Formula	Space group	Case	Theory	Remark	Result	experiment
Si7C	Pm	+2% biaxial strain in the (100) plane	Tersoff (force field)	-	strain energy 10.37 meV per atom; avg. in-plane stress (+ = tension) 4.758 GPa	-
AgFeS2	I-4	-	HSE06	-	theoretical band gap 1.9 eV	AgFeS2 (I-42d): band gap = 0.88 eV (nanostructure, optical measurements on nanowire ensembles)
KOsOCl4	C2/m	-	LDA	doubtful: it includes the strain energy of another functional's geometry	heat of formation -1.4 eV per atom	-
Li14Mn2O9	P-3	+2% biaxial strain in the (0001) plane	HISS	-	average volume per atom 9 Å^3/atom	-
SiCl4	I-43m	at 1 GPa	r2SCAN+D3(BJ)	-	average volume per atom 29 Å^3/atom	-
Heusler DyPd2Pb	-	-	PBEsol+SOC	-	electronic density of states near the Fermi level (within about 0.2 eV) 2.028 states/eV per atom; highest spin moment of any atom 4.562 Bohr magnetons; largest absolute orbital contribution to an atom's magnetic moment 3.033 Bohr magnetons	-
MoPdPt	Cmmm	-	GGA-PBEsol	-	theoretical band gap 0.0 eV	-
Mo3S4Se2	Cm	at 2 GPa	HSE06+D3	-	average volume per atom 18 Å^3/atom	-
K2S3	Cmc21	+2.4% uniaxial strain along [100], other dimensions held	SevenNet-0+D3(BJ) (machine-learned potential)	doubtful: it relaxed to a cell whose proportions differ from the given one's by over 8%	strain energy 1.300 meV per atom; stress along the uniaxial loading direction (positive for tension) 0.648 GPa	-
Sc2Cr2CSi2	C2/m	+3% uniaxial strain along [001], other dimensions held	GGA-PBEsol	-	electronic density of states near the Fermi level (within about 0.2 eV) 0.403 states/eV per atom; strain energy 8.794 meV per atom; stress along the uniaxial loading direction (positive for tension) 6.647 GPa	-
PbHg3TeSe3	Cm	-	PET-OMat-S+D3(BJ) (machine-learned potential)	-	average volume per atom 30 Å^3/atom	-
WPt2S4Se2	P3m1	-	r2SCAN+rVV10	-	average volume per atom 20 Å^3/atom	-
B2NSb	-	sheet, +0.75% biaxial strain in its plane	PBE0@PBE	-	theoretical band gap 1.6 eV	-
NbGe2	I4/mmm	-1.5% biaxial strain in the (001) plane	PBEsol+DMFT	-	largest long-lived d-shell local moment in the paramagnetic state 0.060 Bohr magnetons; maximum short-time (τ = 0) d-shell moment 1.728 Bohr magnetons; quasiparticle mass enhancement 1.072	-
YTaO4	P-4m2	at 10 GPa	GW (G₀W₀@LDA)	-	theoretical band gap 3.9 eV	YTaO4 (phase not stated): optical gap = 5.1 eV (undoped, absorption and luminescence spectra)
C10H6Tl2F4N4	C2/m	-	r2SCAN+D3(BJ)	-	average volume per atom 12 Å^3/atom	-
C10H9N3	P-1	at 1.5 GPa	HSE06+D3	-	longest N–neighbour distance in the first coordination sphere 1.449 Å; (V − V0)/V0 -9.706 %	-
LaZn2GeO	Cmcm	on the lattice of LaZn2GeC	vdW-DF-cx	-	electronic density of states near the Fermi level (within about 0.2 eV) 0.457 states/eV per atom	-
Cs2ZnSi	Cmcm	-	SCAN	-	theoretical band gap 0.7 eV	-
MgRuIn	Amm2	-3.6% biaxial strain in the (001) plane	GGA-PBEsol	-	average volume per atom 16 Å^3/atom	-
Y2Cr3Al	R-3m	-	optPBE-vdW	-	electronic density of states near the Fermi level (within about 0.4 eV) 1.401 states/eV per atom	-
ScRhGe	P-62m	+1.6% uniaxial strain along [11-20], other dimensions held	HISS	-	electronic density of states near the Fermi level (within about 0.2 eV) 0.220 states/eV per atom; strain energy 3.738 meV per atom; stress along the uniaxial loading direction (positive for tension) 4.483 GPa	-
ordered Si1.5Ge0.5C	Cmc21	-	r²SCAN	-	average volume per atom 13 Å^3/atom	-
FeCo3Ag	Cmcm	on the lattice of FePd3Ag	HISS	-	net spin moment 1.9 μB/atom	-